Simulation summary

1. NaBiF4 (R-3m, rhombohedral): LDA elastic stiffness constant C33 64.67 GPa, elastic stiffness constant C44 25.02 GPa, Poisson's ratio (Hill) 0.294, longitudinal sound velocity vl (polycrystalline) 3.985 km s⁻¹, aggregate shear-wave velocity VS 2.153 km s⁻¹, elastic Debye temperature θD 296.4 K
2. CdZnTe2 (I-42d): GGA-PBE elastic stiffness constant C33 53.31 GPa, elastic stiffness constant C44 23.44 GPa, Poisson's ratio (Hill) 0.309, longitudinal sound velocity vl (polycrystalline) 3.378 km s⁻¹, aggregate shear-wave velocity VS 1.776 km s⁻¹, elastic Debye temperature θD 185.0 K
3. AgAsS2 (R-3m, rhombohedral): PBE+D3(BJ) elastic stiffness constant C33 103.2 GPa, elastic stiffness constant C44 25.30 GPa, Poisson's ratio (Hill) 0.343, longitudinal sound velocity vl (polycrystalline) 4.672 km s⁻¹, aggregate shear-wave velocity VS 2.284 km s⁻¹, elastic Debye temperature θD 288.8 K
4. wurtzite ZnSe (P6_3mc, hexagonal): GGA-PBE elastic stiffness constant C33 113.5 GPa, elastic stiffness constant C44 22.20 GPa, Poisson's ratio (Hill) 0.297, longitudinal sound velocity vl (polycrystalline) 4.269 km s⁻¹, aggregate shear-wave velocity VS 2.293 km s⁻¹, elastic Debye temperature θD 265.7 K [experimental value: ZnSe (F-43m): longitudinal speed of sound = 4.58 km/s, transverse speed of sound = 2.46 km/s, Debye temperature = 273 K; ZnSe (zinc blende, F-43m): Poisson's ratio = 0.28]
5. wurtzite BeTe: r²SCAN elastic stiffness constant C33 140.3 GPa, elastic stiffness constant C44 35.02 GPa
6. ordered In1.5Ga0.5NAs (P-4m2, tetragonal): GGA-PBEsol elastic stiffness constant C33 113.5 GPa, elastic stiffness constant C44 34.87 GPa, Poisson's ratio (Hill) 0.370, HV (empirical estimate) 3.747 GPa, longitudinal sound velocity vl (polycrystalline) 4.414 km s⁻¹, aggregate shear-wave velocity VS 2.003 km s⁻¹
7. hexagonal WC (P-6m2): GGA-PBEsol elastic stiffness constant C33 987.9 GPa, elastic stiffness constant C44 320.6 GPa, Poisson's ratio (Hill) 0.209, longitudinal sound velocity vl (polycrystalline) 7.151 km s⁻¹, aggregate shear-wave velocity VS 4.339 km s⁻¹, elastic Debye temperature θD 655.8 K [experimental value: C33 = 972 GPa (single crystal), C44 = 328 GPa (single crystal), Poisson's ratio = 0.23 (α-WC), longitudinal speed of sound = 7.18 km/s (ceramic, 98.5% dense, sound velocity measurement), transverse speed of sound = 4.4 km/s (ceramic, 98.5% dense, sound velocity measurement), Debye temperature = 617 K (from elastic constants, per gram-atom basis, average or preferred value)]
8. wurtzite MgTe: r²SCAN elastic stiffness constant C33 62.49 GPa, elastic stiffness constant C44 11.70 GPa
9. Ga3PAs2 (P3m1, trigonal): GGA-PBEsol elastic stiffness constant C33 153.4 GPa, elastic stiffness constant C44 40.92 GPa
10. ZrSn3Se8 (P-3m1): rVV10 elastic stiffness constant C33 34.93 GPa, elastic stiffness constant C44 8.80 GPa, Poisson's ratio (Hill) 0.279
11. Li2VNbO6 (R-3): GGA-PBEsol elastic stiffness constant C33 291.9 GPa, elastic stiffness constant C44 106.6 GPa, Poisson's ratio (Hill) 0.218, longitudinal sound velocity vl (polycrystalline) 8.161 km s⁻¹, aggregate shear-wave velocity VS 4.900 km s⁻¹, elastic Debye temperature θD 754.1 K
12. ordered Si0.5Ge0.5 (R-3m, rhombohedral): GGA-PBEsol elastic stiffness constant C33 171.0 GPa, elastic stiffness constant C44 50.71 GPa
13. wurtzite ZnTe (P63mc): GGA-PBEsol elastic stiffness constant C33 99.99 GPa, elastic stiffness constant C44 19.52 GPa, Poisson's ratio (Hill) 0.297, longitudinal sound velocity vl (polycrystalline) 3.782 km s⁻¹, aggregate shear-wave velocity VS 2.034 km s⁻¹, elastic Debye temperature θD 222.8 K [experimental value: ZnTe (F-43m): Poisson's ratio = 0.3 (isotropic average of measured elastic constants), longitudinal speed of sound = 3.8 km/s (298 K); ZnTe (zincblende, F-43m): Debye temperature = 223 K (from elastic constants, low-temperature limit)]
14. CdS (P6_3mc, hexagonal), on the lattice of CdSe: revPBE+D3(BJ) elastic stiffness constant C33 61.69 GPa, elastic stiffness constant C44 15.03 GPa, Poisson's ratio (Hill) 0.266, longitudinal sound velocity vl (polycrystalline) 3.579 km s⁻¹, aggregate shear-wave velocity VS 2.021 km s⁻¹, elastic Debye temperature θD 218.8 K [experimental value: unstrained CdS (P63mc): Poisson's ratio = 0.364 (isotropic average of measured elastic constants); unstrained CdS (hexagonal, P63mc): C33 = 91.83 GPa (single crystal, 298 K), C44 = 15.04 GPa (single crystal, constant electric field); unstrained CdS (hexagonal, point group 6mm, P63mc): longitudinal speed of sound = 4500 m/s (single crystal, extensional mode); unstrained CdS (wurtzite, P63mc): transverse speed of sound = 1.84 km/s, Debye temperature = 215 K (calorimetric, low-temperature limit)]
15. TaN (P-6m2, hexagonal), on the lattice of WN: GGA-PBEsol elastic stiffness constant C33 958.9 GPa, elastic stiffness constant C44 301.9 GPa
16. Cd3Se2Te (P-3m1): PBE+D3(BJ) elastic stiffness constant C33 92.71 GPa, elastic stiffness constant C44 35.28 GPa
17. KMgBi (P4/nmm, tetragonal): GGA-PBEsol elastic stiffness constant C33 33.05 GPa, elastic stiffness constant C44 10.02 GPa, Poisson's ratio (Hill) 0.242, longitudinal sound velocity vl (polycrystalline) 2.950 km s⁻¹, aggregate shear-wave velocity VS 1.720 km s⁻¹, elastic Debye temperature θD 177.1 K [experimental value: Debye temperature = 212 K (single crystal, calorimetric, T^3 term of heat capacity)]
18. α-GaN, on the lattice of AlN: GGA-PBE elastic stiffness constant C33 440.3 GPa, elastic stiffness constant C44 90.06 GPa, Poisson's ratio (Hill) 0.322, longitudinal sound velocity vl (polycrystalline) 7.796 km s⁻¹, aggregate shear-wave velocity VS 3.994 km s⁻¹, elastic Debye temperature θD 605.0 K [experimental value: unstrained GaN (P63mc): C33 = 398 GPa (single crystal, 300 K), C44 = 105 GPa (298 K), Poisson's ratio = 0.183 (298 K), longitudinal speed of sound = 7.8 km/s (from the single-crystal elastic constants), transverse speed of sound = 4.444 km/s (single crystal, average of measured single-crystal elastic constants); unstrained GaN (wurtzite, P63mc): Debye temperature = 600 K]
19. Ti2Ni2GaP (R3m): r²SCAN elastic stiffness constant C33 299.4 GPa, elastic stiffness constant C44 85.43 GPa
20. AlAsO4 (I-4, tetragonal): GGA-PBE elastic stiffness constant C33 49.23 GPa, elastic stiffness constant C44 18.63 GPa, Poisson's ratio (Hill) 0.185, longitudinal sound velocity vl (polycrystalline) 4.197 km s⁻¹, aggregate shear-wave velocity VS 2.608 km s⁻¹, elastic Debye temperature θD 335.5 K
21. NaMgSb (P4/nmm, tetragonal): LDA elastic stiffness constant C33 58.85 GPa, elastic stiffness constant C44 13.16 GPa, Poisson's ratio (Hill) 0.270, longitudinal sound velocity vl (polycrystalline) 3.882 km s⁻¹, aggregate shear-wave velocity VS 2.180 km s⁻¹, elastic Debye temperature θD 243.9 K
22. HgMgSeTe (R3m): GGA-PBE elastic stiffness constant C33 54.15 GPa, elastic stiffness constant C44 9.63 GPa, Poisson's ratio (Hill) 0.348, longitudinal sound velocity vl (polycrystalline) 3.098 km s⁻¹, aggregate shear-wave velocity VS 1.494 km s⁻¹, elastic Debye temperature θD 156.6 K
23. WZ AlAs: LAK elastic stiffness constant C33 162.4 GPa, elastic stiffness constant C44 38.40 GPa
24. ordered Sc0.5Ga0.5N (P3m1, trigonal), on the lattice of ScInN2: GGA-PBE elastic stiffness constant C33 141.4 GPa, elastic stiffness constant C44 53.61 GPa
25. BiSbSe2Te (R3m, rhombohedral): LDA elastic stiffness constant C33 60.34 GPa, elastic stiffness constant C44 39.02 GPa, Poisson's ratio (Hill) 0.248
26. InGa2NAs2 (P3m1, trigonal): GGA-PBE elastic stiffness constant C33 142.7 GPa, elastic stiffness constant C44 29.24 GPa, Poisson's ratio (Hill) 0.388, HV (empirical estimate) 2.368 GPa
27. alpha-quartz GeO2 (P3_121, trigonal): GGA-PBE elastic stiffness constant C33 95.11 GPa, elastic stiffness constant C44 33.23 GPa, longitudinal sound velocity vl (polycrystalline) 4.240 km s⁻¹, aggregate shear-wave velocity VS 2.534 km s⁻¹, elastic Debye temperature θD 343.2 K [experimental value: C33 = 118.8 GPa (single crystal, Brillouin scattering), C44 = 37 GPa (single crystal, Brillouin scattering), longitudinal speed of sound = 4.1 km/s (α-quartz, polycrystal), transverse speed of sound = 2.55 km/s (α-quartz, polycrystal); GeO2 (amorphous): Debye temperature = 309 K (low-temperature limit)]
28. BaPbF6 (R-3m, rhombohedral): GGA-PBEsol elastic stiffness constant C33 112.7 GPa, elastic stiffness constant C44 15.52 GPa, Poisson's ratio (Hill) 0.330, longitudinal sound velocity vl (polycrystalline) 3.608 km s⁻¹, aggregate shear-wave velocity VS 1.817 km s⁻¹, elastic Debye temperature θD 241.6 K
29. Sr2PbMnO6 (P-3m1, trigonal): GGA-PBEsol (remark: not the ground state) elastic stiffness constant C33 211.9 GPa, elastic stiffness constant C44 12.86 GPa, max. atomic spin moment ms 2.370 μ_B, Poisson's ratio (Hill) 0.295, longitudinal sound velocity vl (polycrystalline) 4.128 km s⁻¹, aggregate shear-wave velocity VS 2.224 km s⁻¹
30. Hf3Sn3N8 (R3, rhombohedral): GGA-PBEsol elastic stiffness constant C33 194.3 GPa, elastic stiffness constant C44 29.64 GPa, Poisson's ratio (Hill) 0.385, longitudinal sound velocity vl (polycrystalline) 4.359 km s⁻¹, aggregate shear-wave velocity VS 1.884 km s⁻¹, elastic Debye temperature θD 256.2 K
31. InGaSe3 (R32): LDA elastic stiffness constant C33 107.5 GPa, elastic stiffness constant C44 13.17 GPa, Poisson's ratio (Hill) 0.377, longitudinal sound velocity vl (polycrystalline) 4.031 km s⁻¹, aggregate shear-wave velocity VS 1.792 km s⁻¹, elastic Debye temperature θD 211.8 K
32. AlBNP (P3m1, trigonal): GGA-PBEsol elastic stiffness constant C33 392.4 GPa, elastic stiffness constant C44 78.10 GPa, Poisson's ratio (Hill) 0.226, longitudinal sound velocity vl (polycrystalline) 10.39 km s⁻¹, aggregate shear-wave velocity VS 6.179 km s⁻¹, elastic Debye temperature θD 904.1 K